Simulation summary

| Crystal | Symmetry | Case | Method | Remark | Result | expt. |
|---|---|---|---|---|---|---|
| L12 ScPd3 | Pm-3m | - | LDA | - | electronic density of states near the Fermi level (within about 0.2 eV) 0.709 states/eV per atom; average v_F 3.599 10⁵ m/s; Voigt–Reuss–Hill shear modulus 76.98 GPa; Hill Young's modulus E_H 203.1 GPa; second-order elastic constant C11 252.3 GPa; second-order elastic constant C12 154.0 GPa | - |
| NiAs-type ScTe | P63/mmc | -1.2% uniaxial strain along [0001] | GGA-PBEsol | - | cell length a 4.065 Å; c 6.856 Å; ρ 5.840 g/cm3; mean nearest-neighbour distance 2.906 Å; distance from tellurium to the closest atom in its first coordination shell 2.906 Å; d_max from Te to its first coordination shell 2.906 Å | unstrained ScTe (NiAs type, P63/mmc): a = 4.12, c = 6.748 Å (298 K); unstrained ScTe (hexagonal, P63/mmc): density 5.65 g/cm³ (298 K) |
| CsCl-type LiAg | Pm-3m | - | PET-OMAD-S (machine-learned potential) | - | Voigt–Reuss–Hill shear modulus 14.49 GPa; Hill Young's modulus E_H 39.50 GPa; second-order elastic constant C11 51.88 GPa; second-order elastic constant C12 46.02 GPa; second-order elastic constant C44 35.48 GPa; ν_VRH 0.363 | - |
| Cd2HgSe3 | I-4m2 | - | PET-OMAD-S (machine-learned potential) | - | mean atomic volume 28 Å³/atom | - |
| NbC | P6_3/mmc | with the lattice vectors of NbN | r²SCAN | - | phonon resistivity ρ_ph perpendicular to c at T = 300 K 53.53 micro-ohm cm; phonon-limited resistivity along the c axis at 300 K 34.76 micro-ohm cm; electron-phonon coupling strength λ 1.404; electronic MFP λ_e (T = 300 K) 2.039 nm | unstrained NbC (Fm-3m): resistivity 35 μΩ cm (295 K, handbook value), electron–phonon coupling constant 0.61 |
| zinc-blende CdS | - | (001)-plane biaxial strain: +1.2% | PET-OMAD-S (machine-learned potential) | - | directionally averaged lattice thermal conductivity κ_L at 300 K 17.86 W/mK; phonon thermal conductivity perpendicular to the c-axis at 300 K 18.22 W/mK; c-axis lattice thermal conductivity at 300 K 17.14 W/mK; directionally averaged lattice thermal conductivity at 300 K without isotope scattering 18.86 W/mK | unstrained CdS (P63mc): thermal conductivity 20 W/(m K) (300 K, approximate); unstrained CdS (greenockite, P63mc): thermal conductivity 14 W/(m K) (in the basal plane), thermal conductivity 16 W/(m K) (along c) |
| BeZnS2 | P3m1 | under uniaxial strain of +2% in the [0001] direction, other dimensions fixed | PBE0@PBE | - | calculated E_g 4.9 eV | - |
| A15 V3Ir | - | - | GGA-PBEsol | - | polycrystalline longitudinal sound velocity 6.352 km s⁻¹; v_t (polycrystal) 3.491 km s⁻¹; elastic Debye temperature θ_D 489.9 K | Debye temperature 445 K (A15) |
| CaSn2Sb2 | P-3m1 | on the lattice of CaZn2Sb2 | GGA-PBE | - | electronic density of states near the Fermi level (within about 0.2 eV) 0.487 states/eV per atom | - |
| hcp Ag | - | under uniaxial strain of +3% in the [1-100] direction, other dimensions fixed | GGA-PBEsol | without LO-TO splitting | highest Γ-point phonon frequency 169 cm-1 | - |
| D022 VAl3 | I4/mmm | (001)-plane biaxial strain: +3% | r²SCAN | - | mean atomic volume 15 Å³/atom | - |
| Li2PdO2 | Immm | - | GGA-PBEsol | - | bulk modulus K 99 GPa | - |
| LaYSn6 | Fm-3m | - | GGA-PBEsol | - | formation energy -0.6 eV atom⁻¹ | - |
| CdAu5 | F-43m | - | SCAN | - | electronic density of states near the Fermi level (within about 0.2 eV) 0.229 states/eV per atom | - |
| NaCl | - | (001)-plane biaxial strain: +0.75% | HSE | - | calculated E_g^dir 6.555 eV | unstrained NaCl (rock salt, Fm-3m): band gap 8.75 eV (mostly low-temperature values) |
| famatinite Cu3SbS4 | - | sheared by +2.25% between the [110] and [001] axes | vdW-DF2 | - | electronic density of states near the Fermi level (within about 0.2 eV) 0.527 states/eV per atom; energy difference ΔE with respect to the unstrained lattice 0.855 meV/atom; τ 0.523 GPa | - |
| Ti3Ni2 | P-3m1 | - | GGA-PBEsol | - | ρ 5.837 g/cm3; mean nearest-neighbour distance 2.496 Å; cell length a 4.085 Å; c 5.139 Å; mean first-shell distance at the Ti site 2.690 Å | - |
| KLiTe | P4/nmm | - | HSE | - | calculated E_g 3.4 eV | - |
| InGaN2 | R3m | +1.5% uniaxial strain parallel to [0001] | PBEsol on HSE06 bands + spin-orbit coupling | - | directionally averaged electron mobility at 300 K 2812 cm²/(V s); electron mobility along the stress direction at 300 K 3082 cm²/(V s); mean electron mobility transverse to the applied stress at 300 K 2677 cm²/(V s); p-type carrier mobility at 300 K (orientational average) 82.83 cm²/(V s); μ_p (∥ stress, 300 K) 32.34 cm²/(V s); average hole mobility perpendicular to the stress at 300 K 108.1 cm²/(V s) | - |
| cubic Rb2Se | - | (001)-plane biaxial strain: +1.2% | GGA-PBE | - | energy difference ΔE with respect to the unstrained lattice 0.826 meV/atom; ⟨σ_∥⟩ (tension positive) 0.328 GPa | - |
| SrPd2P2 | I4/mmm | - | GGA-PBEsol | - | cell length a 4.204 Å; c 9.708 Å; ρ 7.014 g/cm3; mean nearest-neighbour distance 2.521 Å | a = 4.234 Å (powder X-ray diffraction) |
| cubic AlP | - | +2% uniaxial strain parallel to [001] | GLLB-SC | - | directionally averaged hole effective mass (harmonic mean) 0.392 mₑ | - |
| PtCuAl3 | P3m1 | - | SevenNet-0 (machine-learned potential) | - | bulk modulus K 125 GPa | - |
| BN | Fm-3m | - | PET-OMAD-S (machine-learned potential) | - | mean atomic volume 5 Å³/atom | BN (F-43m): volume 5.91 Å³/atom (diffraction) |
| C11b Ti2Pd | - | (001)-plane biaxial strain: +0.75% | MACE-MPA-0 (machine-learned potential) | - | lowest zone-centre optic mode frequency (negative when imaginary) 153.0 cm-1 | - |
| GaAlN2 | R-3m | - | PBEsol on HSE06 bands + spin-orbit coupling | - | directionally averaged electron mobility at 300 K 550.5 cm²/(V s); basal-plane component of the electron mobility tensor at 300 K 522.9 cm²/(V s); c-axis electron mobility at 300 K 605.6 cm²/(V s); p-type carrier mobility at 300 K (orientational average) 42.33 cm²/(V s); μ_h (⊥ c, 300 K) 40.27 cm²/(V s); c-axis μ_p at 300 K 46.44 cm²/(V s) | Al0.5Ga0.5N (alloy, P63mc): electron mobility 74 cm²/(V s) (film, 4.4e+18 carriers per cm³, n-type, Si-In co-doped), electron mobility 33.6 cm²/(V s) (film, doped, 1.4e+18 carriers per cm³, 295 K, Hall mobility, van der Pauw Hall effect); Al0.5Ga0.5N (alloy, wurtzite, P63mc): hole mobility 2.7 cm²/(V s) (film, 2.2e+17 carriers per cm³, p-type, Mg-doped, on AlN/sapphire template) |
| B2 RuAl | Pm-3m | +1.6% uniaxial strain along [110] | r²SCAN | - | mean atomic volume 13 Å³/atom | unstrained RuAl (Pm-3m): volume 13.39 Å³/atom (diffraction) |
| hcp Y | P63/mmc | +0.5% biaxial strain in the (0001) plane | r²SCAN | - | calculated E_g 0.0 eV | unstrained Y (α, P63/mmc): band gap 0 eV (a metal, no gap) |
| α-MoB | - | - | GGA-PBE | - | mean atomic volume 10 Å³/atom | volume 10.23 Å³/atom (diffraction) |
| rock-salt HfC | Fm-3m | (110)-plane biaxial strain: +0.5% | PET-OMat-S (machine-learned potential) | - | mean atomic volume 13 Å³/atom | - |
| blue gold (AuIn2) | - | (001)-plane biaxial strain: -2% | r²SCAN | doubtful | energy difference ΔE with respect to the unstrained lattice 3.897 meV/atom | - |
| SrSe | Fm-3m | with the lattice vectors of BaSe | GW (G0W0 from PBE) | - | calculated E_g^dir 3.662 eV | unstrained SrSe (NaCl structure, Fm-3m): smallest direct gap 4.47 eV (2 K, at X) |